Task: estimate the M08-SO result for Ba3In2O6 (I4/mmm).
Answer: computed band gap 4.41 eV
In the lab, it shows a band gap of 2.8 eV (tetragonal, powder).

Q: What does rVV10 give for MoVS4 (P-6m2)?
A: The volume is 18.2 Å³ per atom.

Task: estimate the rVV10 result for In3GaSe3S (Cm) (at 4 GPa).
Answer: volume 25.8 Å³ per atom

Q: What does PBEsol+D3(BJ) give for P (R-3m)?
A: The lowest optical phonon at the zone centre (negative if imaginary) is 60.03 cm⁻¹.